{"formula": "In2AlBN4", "sg": "Cm", "xc": "PBEsol+D3(BJ)", "theoretical E_gap [eV]": 0.75}
{"formula": "In3Cu2Au", "sg": "P-3m1, trigonal", "xc": "LDA (VWN)", "theoretical E_gap [eV]": 0.00}
{"formula": "ZrSi5N8", "sg": "Pm, monoclinic", "xc": "HSE06@PBE", "theoretical E_gap [eV]": 4.01}
{"formula": "PbSiAs2", "sg": "R3m, rhombohedral", "xc": "DFT (r2SCAN)", "theoretical E_gap [eV]": 0.21}
{"formula": "PtPdSe2S2", "case": "2D sheet, uniaxial Δa/a0 = +1.5%, with a the shortest lattice vector", "xc": "HSE06@PBE", "theoretical E_gap [eV]": 2.02}
{"formula": "Pb2SnO4", "sg": "P42/mbc", "case": "at 4 GPa", "xc": "HSE06@PBE", "theoretical E_gap [eV]": 3.08}
{"formula": "LiF", "sg": "Pm-3m, cubic", "case": "under 6 GPa pressure", "xc": "LAK", "theoretical E_gap [eV]": 9.61, "lab value": "LiF (rock salt, Fm-3m) at ambient pressure: band gap 13.7 eV (mostly low-temperature values)"}
{"formula": "AlSbTe3", "case": "2D sheet", "xc": "AM05", "theoretical E_gap [eV]": 0.30}
{"formula": "W2S3Se", "case": "sheet", "xc": "DFT (PBEsol)", "theoretical E_gap [eV]": 1.84}
{"formula": "TaVO5", "sg": "Pm", "xc": "hybrid DFT (HSE06)", "theoretical E_gap [eV]": 1.83}
{"formula": "monoclinic ZrO2", "sg": "P21/c, monoclinic", "xc": "hybrid DFT (HSE06)", "theoretical E_gap [eV]": 5.23, "lab value": "band gap 5.5 eV"}
{"formula": "Mg3As2", "sg": "Pn-3m, cubic", "xc": "LAK", "theoretical E_gap [eV]": 1.61, "lab value": "Mg3As2 (cubic, Ia-3): band gap 2.6 eV"}
{"formula": "ordered SnZr0.5Ti0.5O3", "sg": "P4/mmm, tetragonal", "xc": "DFT (PBEsol)", "theoretical E_gap [eV]": 1.14}
{"formula": "TiS2", "sg": "P63/mmc, hexagonal", "case": "[0001] axis strained uniaxially by -0.5%", "xc": "GFN1-xTB (tight binding)", "remark": "doubtful: it relaxed to a cell whose proportions differ from the given one's by over 8%", "theoretical E_gap [eV]": 0.00, "lab value": "unstrained TiS2 (C6 (CdI2 type), P-3m1): optical gap 0.7 eV (298 K, near-stoichiometric, slightly Ti-rich)"}
{"formula": "VOTe", "sg": "Pmn21, orthorhombic", "xc": "DFT (PBEsol)", "theoretical E_gap [eV]": 0.00}
{"formula": "BaSb2Te4", "case": "2D sheet", "xc": "DFT (PBEsol)", "theoretical E_gap [eV]": 0.80}
{"formula": "GaB2N3", "sg": "Cmcm, orthorhombic", "xc": "TPSS", "theoretical E_gap [eV]": 2.53}
{"formula": "TeSO6", "sg": "R-3", "case": "at 1.5 GPa", "xc": "HSE06@PBE", "theoretical E_gap [eV]": 2.87}
{"formula": "Ga8ScK", "sg": "C2/m, monoclinic", "xc": "optB88-vdW", "theoretical E_gap [eV]": 0.00}
{"formula": "WZrO5", "sg": "I4mm, tetragonal", "case": "under 15 GPa pressure", "xc": "DFT (PBE)", "theoretical E_gap [eV]": 1.79}
{"formula": "Cd6SeSTe4", "sg": "P3, trigonal", "case": "[1-100] axis strained uniaxially by +1.2%", "xc": "DFT (PBE)", "theoretical E_gap [eV]": 0.37}
{"formula": "ordered Mg0.5Zn0.5O", "sg": "Cm, monoclinic", "xc": "HSE06@PBE", "theoretical E_gap [eV]": 3.59, "lab value": "Mg0.5Zn0.5O (alloy): band gap 4.5 eV (film)"}
{"formula": "ordered MgSe0.75S0.25", "sg": "Pm-3m, cubic", "case": "+3.6% shear, axes [001] and [110]", "xc": "LDA (VWN)", "theoretical E_gap [eV]": 1.56}
{"formula": "PbMgO3", "sg": "R3c, rhombohedral", "xc": "hybrid DFT (HSE06)", "theoretical E_gap [eV]": 2.03}
{"formula": "HfTi2NbO8", "sg": "Cmmm", "case": "on the lattice of HfTi2VO8", "xc": "DFT (r2SCAN)", "theoretical E_gap [eV]": 0.00}
{"formula": "Sn4Cu3O12", "sg": "Im-3, cubic", "xc": "hybrid DFT (HSE06)", "theoretical E_gap [eV]": 0.00}
{"formula": "GaAlAsBi", "sg": "I212121, orthorhombic", "case": "+1% (001) biaxial strain", "xc": "PBE0", "remark": "doubtful: the gap is so narrow that the bands may be crossed or inverted", "theoretical E_gap [eV]": 0.12}
{"formula": "In3ScO6", "sg": "R3", "case": "-3% biaxial strain in the (0001) plane, other dimensions held", "xc": "DFT (PBE)", "theoretical E_gap [eV]": 2.35}
{"formula": "AgHgSbS3", "sg": "Cc", "case": "on the lattice of AgHgAsS3", "xc": "HSE06@PBE", "theoretical E_gap [eV]": 1.73}
{"formula": "Pb3Ti2SnO9", "sg": "Cm", "xc": "HSEsol", "theoretical E_gap [eV]": 3.34}
{"formula": "Cs2ClBr", "sg": "R-3m", "xc": "PBE0@PBE", "theoretical E_gap [eV]": 6.33}
{"formula": "rutile TiO2", "sg": "P42/mnm", "case": "+0.75% biaxial strain in the (100) plane", "xc": "DFT (PBEsol)", "theoretical E_gap [eV]": 1.80, "lab value": "unstrained TiO2 (rutile, P42/mnm): band gap 3.05 eV (approximate)"}